Simulation summary

compound & symmetry & case & method & remark & highest Γ-point phonon frequency [cm^-1] & experiment \\
\hline
Ga6P3As2Sb & #25 & - & r²SCAN & without LO-TO splitting & 366 & - \\
V3Ta2HfC6 & #99 & - & PET-MAD-S 1.6 (machine-learned potential) & without LO-TO splitting & 710 & - \\
AlGa2InSb2As2 & #8 & - & DFT-LDA & without LO-TO splitting & 340 & - \\
CdO & #225 & - & r²SCAN & without LO-TO splitting & 270 & highest zone-centre phonon 262 cm⁻¹ (rocksalt, infrared measurements) \\
W3Si4 & #139 & [110], [001] shear strain component = +3.38% & GGA-PBEsol & without LO-TO splitting & 441 & - \\
RhAgNa2Cl6 & #146 & - & PET-OMat-S+D3(BJ) (machine-learned potential) & doubtful: it relaxed to a cell whose proportions differ from the given one's by over 8%; without LO-TO splitting & 312 & - \\
ZnCoHf2Ge2 & #156 & - & GGA-PBEsol & without LO-TO splitting & 259 & - \\
InSc2YN4 & #139 & - & r²SCAN & without LO-TO splitting & 541 & - \\
IrB2 & #59 & - & GGA-PBEsol & without LO-TO splitting & 746 & - \\
ZnRu2Y2 & #71 & [010], [100] shear strain component = +2.4% & r²SCAN & without LO-TO splitting & 210 & - \\
GaHf2Sb3 & #115 & under an applied pressure of 4.5 GPa & HISS & without LO-TO splitting & 217 & - \\
ZnCuV4 & #123 & - & HSE & without LO-TO splitting & 320 & - \\
3R-WS2 & #160 & -2.4% [1-100] uniaxial strain, lateral dimensions fixed & GFN1-xTB (tight binding) & doubtful: it relaxed to a cell whose proportions differ from the given one's by over 8%; without LO-TO splitting & 452 & unstrained WS2 (P63/mmc): highest zone-centre phonon 438.3 cm⁻¹ (powder, 300 K, infrared reflectance) \\
GaHgI & #156 & - & r2SCAN+rVV10 & without LO-TO splitting & 97 & - \\
Y2CoPtB & P4/mmm & +1.5% biaxial strain in the (110) plane & GGA-PBEsol & without LO-TO splitting & 722 & - \\
Cu3Ni2Pt & #187 & - & DFT-LDA & without LO-TO splitting & 301 & - \\
Ta2BiInO8 & #2 & +1.6% (001) biaxial strain & GGA-PBEsol & without LO-TO splitting & 860 & - \\
Hg3Be2Se5 & R3m & - & optPBE-vdW & without LO-TO splitting & 533 & - \\
Pb3AuBa & #107 & - & HSE & without LO-TO splitting & 122 & - \\
BiMg2SbO6 & #148 & - & r²SCAN & without LO-TO splitting & 698 & - \\
SrN6 & #70 & under an applied pressure of 5 GPa & GGA-PBEsol & without LO-TO splitting & 2204 & - \\
C49 TiSi2 & - & - & HSE & without LO-TO splitting & 476 & - \\
Ir2LaP2 & #139 & under an applied pressure of 6 GPa & CHGNet 0.3.0 (machine-learned potential) & doubtful: it relaxed to a cell whose proportions differ from the given one's by over 8%; without LO-TO splitting & 343 & - \\
BaAuSn & P-6m2 & - & WC & without LO-TO splitting & 145 & - \\